Simulation summary

As measured, Li3Pb (Fm-3m) has a = 6.687 Å (295 K, X-ray diffraction).
Q: What does RPBE give for Li3Pb (space group Fm-3m)?
A: The a-axis lattice constant is 6.802 Å.

Q: What does DFT-r2SCAN give for zinc blende GaN doped with 50% Y on the cation sites (fully relaxed, single Ga24Y24N48 SQS) (remark: not checked against measurements)?
A: The unit-cell parameter a is 4.876 Å.